DFT results

At the r²SCAN level, Mn₂GeTe₄ [I4̄2m, no. 121] (remark: doubtful: it relaxed to a cell whose proportions differ from the given one's by over 8%) shows a mh* (harmonic average over directions) of 0.874 m_e, a GH of 10.86 GPa, a Young's modulus (Voigt–Reuss–Hill average) of 28.46 GPa, a maximum atom-resolved spin moment of 4.407 μB and a polycrystalline Poisson's ratio ν (Hill average) of 0.310.
At the HSE06 level, CoRhFeSi [F4̄3m, no. 216] (uniaxial [001] strain of -1%) shows a DOS near EF (about ±0.2 eV) of 0.126 states/eV per atom, a spin polarization near the Fermi level of 92.58 %, a maximum atom-resolved spin moment of 3.550 μB, a total energy per atom referenced to zero strain of 0.663 meV/atom and a uniaxial stress (tension positive) of -1.914 GPa.
According to PBEsol, PbSn2Se3 [P-3m1] has an a of 4.243 Å, a c-axis lattice parameter of 10.40 Å, a density ρ of 6.980 g/cm3 and an average distance from each atom to its closest neighbor of 2.989 Å.
According to HSE06, AlWB₄ [P6/mmm, no. 191] has a bulk modulus B of 253 GPa.
At the PBEsol level, monoclinic BiBa₂SbO₆ (uniaxial [100] strain of +3%, laterally clamped) (remark: without LO-TO splitting) shows a maximum zone-center phonon frequency (no LO-TO splitting) of 632 cm^-1.
At the optB88-vdW level, CrB-type vanadium monoboride ((100) in-plane biaxial strain of -1.2%) shows a volume of 9.0 Å³ per atom. When unstrained VB (Cmcm) is measured, the volume is 9.16 Å³/atom (295 K, diffraction).
At the HSE06 level, MoV₆ [R3̄, no. 148] ((0001) in-plane biaxial strain of +1.5%) shows a DOS near EF (about ±0.2 eV) of 1.032 states/eV per atom, a total energy per atom referenced to zero strain of 1.309 meV/atom and a mean in-plane normal stress in the tension-positive convention of -1.158 GPa.
At the HSE06 level, ZnAlAsS [R3m] (on the lattice of ZnAlPS) shows a calculated band gap of 2.46 eV.
At the r²SCAN level, ZrRuTe [F-43m] (+1.6% uniaxial strain along [111]) (remark: without LO-TO splitting) shows a maximum zone-center phonon frequency (no LO-TO splitting) of 210 cm^-1.
According to r²SCAN+rVV10, Pb₂CaF₆ [Immm, no. 71] has a mh* (harmonic average over directions) of 2.971 m_e.
According to PBEsol, D022 Pd₃Ta [I4/mmm, no. 139] has an electrical resistivity at 300 K of 9.7 μΩ-cm.
According to HSE06, ordered Sn₀.₇₅Ge₀.₂₅O₂ [P4̄m2, no. 115] ((110) in-plane biaxial strain of -2%) has a calculated lowest direct band-gap energy E_dir of 3.550 eV.
At the LDA level, Au₂CaGe₂ [I4/mmm, no. 139] shows a volume of 19.6 Å³ per atom. In experiments on Au2CaGe2 (I4/mmm), the volume is 20.08 Å³/atom (diffraction).
At the HSE06 level, Al₃BNP₃ [Cm, no. 8] (under an applied pressure of 4 GPa) shows a calculated lowest direct band-gap energy E_dir of 0.944 eV.
At the HSE06 level, Ir2RhAl3 [Cmmm] (+2% biaxial strain in the (001) plane) shows a softest optical mode frequency at q = 0 (negative if unstable) of 110.2 cm^-1.
According to M06-SX, SiGe [Fmmm] (at 1 GPa) has a calculated band gap of 0.30 eV. Experimentally, Si0.5Ge0.5 (alloy, amorphous) has an optical gap of 1.45 eV (film, hydrogenated a-Si,Ge:H, about 50 at.% Ge, glow discharge, Tauc plot).
According to PBEsol, ScYF₆ [Fm3̄m, no. 225] (same cell size and shape as YGaF₆) has a calculated lowest direct band-gap energy E_dir of 7.333 eV.
According to PBEsol, Cs4BeSb2 [R-3m] (remark: without LO-TO splitting) has a maximum zone-center phonon frequency (no LO-TO splitting) of 703 cm^-1.
According to PET-OMat-S (machine-learned potential), Sn₂Pb₃CdTe₆ [Pm, no. 6] (under an applied pressure of 3 GPa) has a softest optical mode frequency at q = 0 (negative if unstable) of 19.46 cm^-1.
At the PET-OMAD-S (machine-learned potential) level, Zr4P3N [Pm-3m] shows a bulk modulus B of 148 GPa.
At the MACE-MPA-0+D3(BJ) (machine-learned potential) level, YOCl [R-3m] shows a heat of formation of -3.34 eV per atom. When YOCl (P4/nmm) is measured, the formation enthalpy is -1020 kJ/mol, or -3.53 eV/atom (powder, 298 K, oxide melt drop solution calorimetry).
According to r²SCAN, Pt₄Zr₃As₄ [I4̄2m, no. 121] (remark: without LO-TO splitting) has a maximum zone-center phonon frequency (no LO-TO splitting) of 249 cm^-1.
According to TASK, CuK₃C₄N₄ [R3c, no. 161] has a calculated band gap of 5.19 eV.
According to SG4, CaMgZn2In [I-4m2] (on the lattice of CaMgZn2Al) (remark: without LO-TO splitting) has a maximum zone-center phonon frequency (no LO-TO splitting) of 266 cm^-1.